First-principles data

NiAs-type MgTe (space group P6₃/mmc, no. 194) was studied in HSE06 hybrid DFT, where its calculated maximum gap around the Fermi energy equals 1.473 eV and its calculated E_gap (HOMO-LUMO) equals 1.473 eV. In experiments on MgTe (F-43m), the band gap is 3.6 eV.
monoclinic CaYAgS₃ (space group C2/m, no. 12) was studied in AM05, where its calculated maximum gap around the Fermi energy equals 0.651 eV and its calculated E_gap (HOMO-LUMO) equals 0.651 eV.